compound, symmetry, system, method, volume [Å³ per atom], experiment
rhombohedral LaAlO3, R-3c, +2% biaxial strain in the (11-20) plane, CHGNet 0.3.0+D3(BJ) (machine-learned potential), 11.1, unstrained LaAlO3 (R-3c): volume = 10.85 Å³/atom (diffraction)
trigonal In₂AlN₃, P3m1, -, PBEsol, 13.8, -